{"compound": "rhombohedral La₄Ti₃O₁₂", "space_group": "R3̄, no. 148", "system": "Cd substitutional on La (6-fold site), 1/8 substitution", "method": "hybrid DFT (HSE06)", "computed maximum gap around the Fermi energy [eV]": 4.381, "computed HOMO-LUMO energy gap ΔEHL [eV]": 0.000, "cell spin magnetic moment [Bohr magnetons]": 1, "max. atomic spin moment ms [Bohr magnetons]": 0.089, "measured": "undoped La4Ti3O12 (R-3): band gap = 3.9 eV (powder, diffuse reflectance)"}
{"compound": "In2AlGa3P4As2", "space_group": "C2", "method": "GFN1-xTB (tight binding)", "average volume per atom [A^3/atom]": 23.5}
{"compound": "D022 TaAl3", "space_group": "I4/mmm", "system": "Zr substituting for Ta, 11.1% Zr", "method": "DFT (r2SCAN)", "density of electronic states g(E) within roughly 0.4 eV on either side of the Fermi level [states/eV per atom]": 0.185}
{"compound": "rhombohedral KAg₃ZrSeS₃", "space_group": "R3m, no. 160", "method": "MS-PBEl", "average volume per atom [A^3/atom]": 28.1}